According to MACE-MPA-0 (machine-learned potential), Co₃CuAl₄ (#123) (+1.2% uniaxial strain along [100]) has an energy relative to the unstrained cell of 0.864 meV/atom and a uniaxial stress, positive in tension of 1.906 GPa. At the r2SCAN meta-GGA level, BaMg₂Ag₄ (#139) shows a formation energy of -0.2 eV/atom. At the MS2 level, ZrIn₃ (#139) shows a density of states within about 0.2 eV of the Fermi level of 0.348 states/eV per atom and a mean Fermi velocity of 6.465 10⁵ m/s. According to r2SCAN meta-GGA, Hf₄Co₂NiIr (#25) has a density of 13.87 g/cm³, a mean distance to the nearest neighbour of 2.626 Å, a lattice constant a of 3.155 Å, a lattice constant b of 4.221 Å, a lattice constant c of 19.48 Å and a mean distance from the Ir site to its 9 nearest neighbours of 2.734 Å. According to mBEEF, Mo4CoNi3Si4 (Pm) (on the lattice of Ti4CoNi3Si4) has a theoretical band gap of 0.0 eV. According to PBEsol+SOC, L12 FePd3 (Pm-3m) (-1.6% uniaxial strain along [110]) has a density of states within about 0.2 eV of the Fermi level of 0.904 states/eV per atom, a largest spin moment on one atom of 3.239 μB and a largest orbital moment on one atom, in size of 0.075 μB. In experiments on unstrained FePd3 (Cu3Au (L1_2) type, ordered, Pm-3m), the ordered moment is 3 μB (for Fe, extrapolated to 0 K, neutron diffraction and magnetization). According to PET-OMAD-S (machine-learned potential), Pd3Te8 (R-3) (+0.8% uniaxial strain along [0001]) has a volume of 25 Å³/atom. At the r2SCAN-L level, C54 TiGe2 (Fddd) (+3% uniaxial strain along [100], other dimensions held) shows a density of states within about 0.2 eV of the Fermi level of 0.366 states/eV per atom. According to MACE-MPA-0 (machine-learned potential), Ru₇Cu (#225) has a bulk modulus of 287 GPa. At the PET-OMat-S+D3(BJ) (machine-learned potential) level, wurtzite magnesium telluride (-4.5% uniaxial strain along [11-20], other dimensions held) shows an energy relative to the unstrained cell of 11.74 meV/atom and a uniaxial stress, positive in tension of -2.572 GPa. At the PET-OMat-S (machine-learned potential) level, Fe5Pt4Ni (P4/mmm) (+1.5% uniaxial strain along [001], other dimensions held) shows an energy relative to the unstrained cell of 2.561 meV/atom and a uniaxial stress, positive in tension of 3.377 GPa. According to PET-OMat-S (machine-learned potential), La₄InSnGe₄ (#83) (remark: without LO-TO splitting) has a highest zone-center phonon frequency of 196 cm-1. According to DFT (PBEsol), aluminum telluride (Al₂Te₃) (#44) (remark: doubtful) has a mean electron effective mass of 0.39 m_e. At the PBEsol+DMFT level, Y2CoNi4Ge3 (P-4m2) shows a largest lasting moment of a d shell in the paramagnet of 1.258 μB, a largest instantaneous moment of a d shell of 1.722 μB and a mass enhancement of the quasiparticles of 2.862. According to DFT-LDA, Mn₄GaC₂As (#187) (at 4.5 GPa) has a theoretical band gap of 0.0 eV. At the SevenNet-0 (machine-learned potential) level, FeRh₂Ge (#225) shows a lowest optical phonon at the zone centre (negative if imaginary) of 49.00 cm⁻¹. At the r2SCAN meta-GGA level, YCoMn (#51) shows a bulk modulus of 126 GPa. According to SevenNet-l3i5 (machine-learned potential), Ba2Mg2Sb2O (I4/mmm) has a lowest optical phonon at the zone centre (negative if imaginary) of -120.9 cm⁻¹. At the HSE12 level, Ga4NP2As (Cm) (-3% uniaxial strain along [001]) shows a theoretical smallest direct gap of 0.910 eV. According to PET-OMat-S (machine-learned potential), cubic Laves phase UIr₂ has a volume of 18 Å³/atom. When it is measured, the volume is 17.64 Å³/atom (diffraction). At the SevenNet-0 (machine-learned potential) level, Li2ZnSn (F-43m) shows a longitudinal speed of sound in a polycrystal of 3.192 km/s, a transverse speed of sound in a polycrystal of 1.119 km/s and an elastic Debye temperature of 146.2 K. According to HSE06 hybrid DFT, Li₂PtCl₆ (#225) has a theoretical band gap of 3.1 eV. According to rVV10, C₁₀H₁₂As₂O₄ (#2) has a theoretical smallest direct gap of 3.708 eV. At the B3PW91 level, Zn₂Hg₂SSe₃ (#156) (+1.6% biaxial strain in the (0001) plane) shows a theoretical smallest direct gap of 1.106 eV. According to DFT (PBEsol), V2Al (Fmmm) has a volume of 14 Å³/atom. At the DFT (PBEsol) level, Mn₅ZnGa₄ (#123) (+0.8% biaxial strain in the (001) plane) shows a density of states within about 0.2 eV of the Fermi level of 0.536 states/eV per atom, a spin polarisation near the Fermi level of -34.16 %, a largest spin moment on one atom of 2.572 μB, an energy relative to the unstrained cell of 0.964 meV/atom and a mean in-plane stress, positive in tension of 1.457 GPa. At the TM level, SrCaFeGeO₆ (#119) shows a density of states within about 0.4 eV of the Fermi level of 0.246 states/eV per atom, a spin polarisation near the Fermi level of 1.01 % and a largest spin moment on one atom of 3.207 μB. At the PET-OMAD-S (machine-learned potential) level, Zn₄S₂SeTe (#6) (-2.4% biaxial strain in the (001) plane) shows an energy relative to the unstrained cell of 9.502 meV/atom and a mean in-plane stress, positive in tension of -2.883 GPa. According to HSE06 hybrid DFT, Ni₂Cu₄Al (#160) (-2.4% biaxial strain in the (0001) plane, other dimensions held) (remark: doubtful) has a spin polarisation near the Fermi level of -10.98 % and a largest spin moment on one atom of 1.052 μB. At the HSEsol level, AuGaCl₄ (#2) (on the lattice of HgGaCl4) shows a theoretical smallest direct gap of 3.443 eV. According to HSE06 hybrid DFT, HfZr3Mo2Si4 (Amm2) (+2% biaxial strain in the (001) plane) has a volume of 17 Å³/atom. At the HSE06 hybrid DFT level, SrTe₃ (#113) shows a bulk modulus of 30 GPa.